We ran Boltzmann equation in r2SCAN on triclinic Ca3Si3O10H2 in P-1 and found that its relative coherence contribution to the lattice thermal conductivity at 300 K (BTE, r2SCAN) is 16.00 %, its r2SCAN anisotropy ratio (max/min) of the lattice thermal conductivity κ_L at 300 K is 1.36, its κ_lat along the lowest-conductivity axis (T = 300 K, r²SCAN) is 3.00 W/m·K, its mean relative phonon linewidth at 300 K (r2SCAN) is 2.0 % and its κ_l,avg (300 K, phonon BTE, r2SCAN) is 3.59 W/m·K.
When the monoclinic Nb2Ti2C3(3 1 -1) surface in C2/m is calculated with r2SCAN, the work function is 3.97 eV.
When the rhombohedral Cr2Ta2C3(10-14) surface in R-3m is calculated with r2SCAN, the work function is 3.76 eV.
We ran Boltzmann equation in r2SCAN+U, with Mg's mass set to 240 on cubic Mo2MgO4 in Fd-3m (temperature: 300, mass of: Mg, mass: 240.0) and found that its mean phonon Γ/ω at 300 K (r2SCAN+U BTE, atomic mass of one species altered) is 0.72 %, its relative coherence contribution to the lattice thermal conductivity at 300 K (BTE, r2SCAN+U, mass of one element modified) is 2.07 %, its ratio of four-phonon to total scattering for heat-transporting modes at T = 300 K in an r2SCAN+U BTE calculation with the mass of one atomic species altered is 12.5 % and its κ-weighted median phonon MFP at 300 K with mass substitution on one element (Boltzmann transport, r2SCAN with Hubbard U) is 127.4 nm.
We ran derived from AMSET without the carriers' screening of phonons (r2SCAN's bands fitted to HSE06's, with spin-orbit coupling), and from the phonons' Boltzmann equation (r2SCAN) on tetragonal Al2SiTe in I-42d and found that its ZT_max (n-type, T = 600 K, κ_ph scaled from 300 K) is 0.2.
We ran HSE06 on tetragonal Fe2ZnCu6Pb3S12 in I-4 and found that its theoretical band gap is 0.00 eV.
We ran r2SCAN on FeSi2 in Cmce and found that its atomic volume is 12.2 Å3/atom. Experimentally, it has a volume of 12.54 Å³/atom (diffraction).
When cubic Pd6La2H in Fm-3m is calculated with r2SCAN, the density ρ is 10.12 g/cc, the E_compound − E_competing phases is 17 meV/atom, the cohesive energy is 4.60 eV atom⁻¹ and the density of states at the Fermi energy is 0.13 per eV per atom.
When the orthorhombic TaCu3Te2Se2(1 1 0) surface in Cmm2 is calculated with r2SCAN, the γ_surf is 0.41 J/m2.
We ran r2SCAN+D4 on SbCl3F2 in I-4 (remark: or more) and found that its smallest principal effective mass of holes is 50.00 mₑ and its m_h* along the heaviest direction is 50 mₑ.
We ran r2SCAN+rVV10 on rhombohedral Ca4Se3 in R-3m and found that its density ρ is 3.29 g/cc, its E_compound − E_competing phases is 49 meV/atom, its cohesive energy is 4.38 eV atom⁻¹ and its density of states at the Fermi energy is 0.14 per eV per atom.
When trigonal CdGe2I6 in P-31m is calculated with HSE06+D3, the total magnetic moment per atom is 0.00 μB per atom.